compound, symmetry, case, functional, remark, result, experiment
HfPtRhIn, "F-43m, no. 216", -, r²SCAN, without LO-TO splitting, top zone-centre optical mode 160 1/cm, -
trirutile MgTa₂O₆, -, -1.6% strain applied along the [110] axis, rMS-RPBEl, -, calculated lowest direct band-gap energy E_dir 3.109 eV, unstrained MgTa2O6 (P42/mnm): band gap = 4.28 eV (absorption edge in optical transmission)
PbF₃, "Fm-3m, no. 225", -, r²SCAN, -, density ρ 4.821 g/cm3; average nearest-neighbor distance 2.122 angstrom; unit-cell parameter a 8.996 angstrom; average distance from the Pb site to its 6 nearest neighbors 2.249 angstrom, -
FeCo₄Ni, "P3m1, no. 156", -, EAM (force field), without LO-TO splitting, top zone-centre optical mode 313 1/cm, -
ScSn₃C₃N, "Pm, no. 6", -, LAK, doubtful: it includes the strain energy of another functional's geometry, ΔH_f 0.2 eV/atom, -
NaMnCl3, R-3, +1.5% biaxial strain in the (11-20) plane, GGA-PBEsol, -, cell volume per atom 23 A^3/atom, unstrained NaMnCl3 (R-3): volume = 23.36 Å³/atom (diffraction)
V2Zn5Fe, C222, on the lattice of V2AlZn5, GGA-PBEsol, doubtful, D(E) averaged from about 0.2 eV below to about 0.2 eV above E_F 0.804 states/eV per atom; spin polarization near E_F -27.17 %; largest on-site spin moment 2.257 μ_B, -
CsCd2BO3Cl2, R32, -, LDA, -, cell volume per atom 25 A^3/atom, -
full-Heusler MnRu₂Sn, -, -, r²SCAN, not the ground state, density ρ 10.46 g/cm3; average nearest-neighbor distance 2.686 angstrom; unit-cell parameter a 6.203 angstrom; average distance from the Sn site to its 8 nearest neighbors 2.686 angstrom, "a = 6.201 Å (15 K, neutron powder diffraction)"
SrMg2InSn, I4mm, +5.4% shear strain between [110] and [001], optB88-vdW, -, D(E) averaged from about 0.2 eV below to about 0.2 eV above E_F 0.273 states/eV per atom; energy relative to the unstrained structure 7.316 meV atom⁻¹; shear component of the stress tensor 1.509 GPa, -
LaRhAl4Si2, P4/mmm, -, LDA, -, cell volume per atom 17 A^3/atom, -
BaPdTe, "F-43m, no. 216", -, rVV10, -, hole eff. mass (directional harmonic avg.) 0.146 m₀, -
Pt₆CuSb, "Fm-3m, no. 225", -, GGA-PBEsol, -, K_0 239 GPa, -
W₃V, "Fm-3m, no. 225", -, LDA, -, D(E) averaged from about 0.2 eV below to about 0.2 eV above E_F 0.425 states/eV per atom; avg. Fermi velocity v_F 7.553 10⁵ m/s; unscreened plasma energy averaged over polarisation directions 7.471 eV; ⟨ρλ⟩ (orientational average) 8.053 10⁻¹⁶ Ω m², -
Al₄SnO₈, "C2/m, no. 12", -, r²SCAN, -, density ρ 4.293 g/cm3; average nearest-neighbor distance 1.821 angstrom; unit-cell parameter a 11.66 angstrom; lattice constant b 2.998 angstrom; cell parameter along the c axis 9.366 angstrom; lattice parameter β (conventional cell) 123.1 deg, -
AlSiO3, P-31m, -, r²SCAN, -, calculated E_g 5.9 eV, -
RbOsF6, R-3m, on the lattice of CsOsF6, PBEsol+SOC, -, calculated E_g 0.9 eV, -
BSe, "R-3m, no. 166", -, MACE-MPA-0+D3(BJ) (machine-learned potential), doubtful: it relaxed to a cell whose proportions differ from the given one's by over 8%, cell volume per atom 18 A^3/atom, -
Ti₂Sn, "P6₃/mmc, no. 194", "(0001) biaxial strain, ε = -3%", GGA-PBEsol, without LO-TO splitting, top zone-centre optical mode 304 1/cm, -
CsKPdH₂, "I4mm, no. 107", -, LDA, -, conduction-band effective mass 0.33 m₀, -
B₄P₃Sb, "Amm2, no. 38", -, PET-MAD-S 1.6+D3(BJ) (machine-learned potential), -, ΔH_f -0.2 eV/atom, -
W₂Nb₂Ge₃Si₅, "P4mm, no. 99", -, HSE, -, D(E) averaged from about 0.4 eV below to about 0.4 eV above E_F 0.207 states/eV per atom, -
Co8Sn, I4/mmm, -, HSE03, -, D(E) averaged from about 0.2 eV below to about 0.2 eV above E_F 0.446 states/eV per atom; spin polarization near E_F -39.83 %; largest on-site spin moment 1.943 μ_B, -
CaLaPt₂Zn₂, "P-3m1, no. 164", -, r²SCAN, -, Voigt–Reuss–Hill shear modulus 14.86 GPa; Young's modulus (Voigt–Reuss–Hill average) 41.76 GPa; single-crystal elastic constant C11 129.8 GPa; single-crystal elastic constant C12 113.8 GPa; single-crystal elastic constant C13 52.95 GPa; single-crystal elastic constant C33 63.65 GPa, -
Rb2TiBr6, I4/m, on the lattice of Rb2ZrBr6, r²SCAN, -, ⟨ε_∞⟩ 3.449; orientationally averaged refractive index in the long-wavelength limit 1.857, -
CrB₄, "Pnnm, no. 58", -, vdW-DF-cx, -, D(E) averaged from about 0.4 eV below to about 0.4 eV above E_F 0.117 states/eV per atom, -
InPdCu₂Sn₈, "I4/mmm, no. 139", -, r²SCAN, -, calculated E_g 0.0 eV, -
Mg₃Ru, "P6₃/mmc, no. 194", -, PBEsol+SOC, -, D(E) averaged from about 0.2 eV below to about 0.2 eV above E_F 0.587 states/eV per atom, -
Hf3In, Pm-3n, at 6 GPa, r²SCAN, -, unit-cell parameter a 5.484 angstrom; density ρ 13.09 g/cm3; average nearest-neighbor distance 2.823 angstrom; average distance from the Hf site to its 14 nearest neighbors 3.187 angstrom, -
GaAlN₂, "R3m, no. 160", -0.5% strain applied along the [11-20] axis, r²SCAN, -, unit-cell parameter a 3.138 angstrom; cell parameter along the c axis 15.38 angstrom; density ρ 4.754 g/cm3; average nearest-neighbor distance 1.900 angstrom; minimum first-shell distance around N 1.882 angstrom; maximum distance from N to its first-shell neighbors 1.961 angstrom, -
Cd₂YBiO₆, "R3, no. 146", -, GGA-PBEsol, -, single-crystal elastic constant C13 99.84 GPa; single-crystal elastic constant C33 168.0 GPa; single-crystal elastic constant C44 59.14 GPa; Poisson's ratio (Voigt–Reuss–Hill average) 0.327; polycrystalline P-wave velocity 5.360 km s⁻¹; isotropic aggregate V_S 2.718 km s⁻¹, -
MgCd₃S₂Se₂, "R3m, no. 160", "(0001) biaxial strain, ε = -1%", r²SCAN, -, cell volume per atom 21 A^3/atom, -